AgLi10N3 (P-6m2) by r²SCAN+rVV10 → mean atomic volume 12.7 Å3/atom
lithium strontium titanium nitride (Li$_{4}$Sr$_{3}$Ti$_{2}$N$_{6}$) (C2/m, no. 12) by r²SCAN with independent particles and HSE06's gap, at 589 nm → Δn at 589 nm (for hν < direct E$_{g}$) 0.161, index of refraction at λ = 589 nm (if hν is below the direct bandgap) 2.42
Ra2PbF6 (Imm2) by HSE06, of the electrons alone, at long wavelengths → optical birefringence 0.006, real part of the refractive index 1.561
sodium gold cadmium arsenide (NaAuCd$_{4}$As$_{2}$) (R-3m, no. 166) by phonons alone in PBEsol, at 300 K → electron mean free path at room temperature 21.9 nm
KMnSb (Cmcm) by HSE06 → computed minimum vertical gap between the valence and conduction bands 1.60 eV
potassium sodium lutetium fluoride (KNaLuF$_{5}$) (C222$_{1}$, no. 20) by HSE06 → computed minimum vertical gap between the valence and conduction bands 8.99 eV
Li2FeNiH6 (Fm-3m) by r2SCAN → crystal density 3.23 g/cm3, E$_{compound}$ − E$_{competing}$ phases 112 meV atom⁻¹, cohesion energy 2.79 eV/atom, N(E$_{F}$) 0.15 per eV per atom
B2 YTl by r2SCAN → minimum plasma frequency over polarization directions 4.30 eV, solar absorptance of a flat surface 37 %, reflectivity at 633 nm 62 %, visible light transmittance of a film 10 nm thick 20 %
neodymium silver titanium oxide (NdAgTi$_{2}$O$_{6}$) (Cmcm, no. 63) by r2SCAN → heat of formation -2.98 eV/atom
Cs$_{2}$SbBr$_{6}$ (Fm-3m, no. 225) by r²SCAN+rVV10 → total magnetic moment per atom 0.00 Bohr magnetons per atom
lanthanum platinum antimonide (LaPtSb) (P6$_{3}$mc, no. 186) by r2SCAN → crystal density 9.87 g/cm3, E$_{compound}$ − E$_{competing}$ phases -98 meV atom⁻¹, N(E$_{F}$) 0.21 per eV per atom
magnesium gallium oxide (Mg$_{3}$Ga$_{2}$O$_{6}$) (C2/m, no. 12) by HSE06 → computed minimum vertical gap between the valence and conduction bands 5.41 eV, crystal density 4.75 g/cm3, E$_{compound}$ − E$_{competing}$ phases 103 meV atom⁻¹
Ba$_{3}$I$_{2}$F$_{4}$ (I4/mmm, no. 139) by r2SCAN → crystal density 5.15 g/cm3, E$_{compound}$ − E$_{competing}$ phases 11 meV atom⁻¹, cohesion energy 4.87 eV/atom
copper titanium sulfide (Cu$_{3}$TiS$_{4}$) (P-43m, no. 215) by r²SCAN+rVV10 → mean atomic volume 19.6 Å3/atom
lithium hafnium molybdenum nitride (Li$_{10}$Hf$_{2}$MoN$_{8}$) (P2$_{1}$, no. 4) by r²SCAN, averaged at 300 K → average effective mass of holes 0.72 mₑ
Zr2HS3Br3 (P1) by the Bethe-Salpeter equation (on r²SCAN's bands) → Bethe-Salpeter binding energy E$_{b}$ of the first singlet exciton 1.064 eV, energy separation from S$_{1}$ to the first bright excitonic state 320 meV, total oscillator strength per unit volume of the lowest-energy bright exciton 0.14 per nm³, lowest bright exciton oscillator strength for optimally polarised light 0.4 per nm³, E(S$_{1}$) − E(T$_{1}$) 139.6 meV
α-thorium dicarbide (C2/c, no. 15) by r2SCAN → computed band gap 0.00 eV [observed: band gap 0 eV (metallic, no gap)]
palladium hydride (Fm-3m, no. 225), compare: structure by BEEF-vdW → energy of formation ΔE$_{f}$ at the BEEF-vdW level 0.051 eV/atom, BEEF-vdW ensemble spread in E$_{form}$ 0.055 eV/atom, BEEF-vdW error estimate for the energy above the trial's reported lower-lying structure 53 meV atom⁻¹, ensemble probability of being more stable than the lower-energy structure reported in its trial 23 %
Bi$_{2}$O$_{2}$(TeO$_{3}$) (Cmc2$_{1}$, no. 36) by r²SCAN+rVV10 (remark: without LO-TO splitting) → ω$_{max}$(Γ) 717 cm^-1 [observed: Bi2O2(TeO3) (Aem2): highest zone-centre phonon 762 cm⁻¹ (nanostructure, 20 nm, Raman)]
PdRuAs$_{2}$Se$_{2}$ (P2$_{1}$/c, no. 14) by r²SCAN+rVV10 → crystal density 7.98 g/cm3, cohesion energy 4.19 eV/atom, N(E$_{F}$) 0.094 per eV per atom
lanthanum beryllium silicide (LaBeSi) (P6$_{3}$/mmc, no. 194) by PBE → total magnetic moment per atom 0.00 Bohr magnetons per atom
ZrSn2S6 (P21/m) by r2SCAN → heat of formation -0.91 eV/atom
RbBr2F (Cmcm) by r²SCAN+rVV10 → mean atomic volume 28.5 Å3/atom
scandium actinium oxide (ScAcO$_{3}$) (R-3c, no. 167) by DD-r²SCANH with spin-orbit coupling → computed band gap 6.60 eV
potassium molybdenum oxide (K$_{2}$Mo$_{4}$O$_{13}$) (P6, no. 168) by r2SCAN → total (electronic + ionic) dielectric constant 25.2
CaMgAg2 (Fm-3m) by r2SCAN → mean atomic volume 21.7 Å3/atom
lithium silver niobium oxide (LiAgNb$_{2}$O$_{6}$) (R3, no. 146) by r2SCAN → mean atomic volume 11.7 Å3/atom
beryllium fluoride (P6/m, no. 175) by r²SCAN+rVV10 → total (electronic + ionic) dielectric constant 2.6
BaSnTe2 (R-3m), temperature: 600, carriers: holes, doping: 19 by PBEsol → longitudinal elastic constant supplied to AMSET 65 GPa, longitudinal speed of sound 3.3 km s⁻¹
strontium beryllium antimonide (Sr$_{2}$BeSb$_{2}$) (Ibam, no. 72) by r²SCAN+rVV10 → crystal density 4.78 g/cm3, E$_{compound}$ − E$_{competing}$ phases 3 meV atom⁻¹, cohesion energy 3.60 eV/atom
PNO4 (P21/c), gap: G0W0 by the Bethe-Salpeter equation (on r²SCAN's bands, from G0W0's gap) → computed E$_{opt}$ (lowest bright exciton, QP gap from G0W0) 2.98 eV
barium aluminum germanide (Ba$_{3}$Al$_{2}$Ge$_{2}$) (Immm, no. 71) by phonons alone in r²SCAN, at 300 K → electron λ$_{mfp}$ (300 K, r2SCAN) 4.9 nm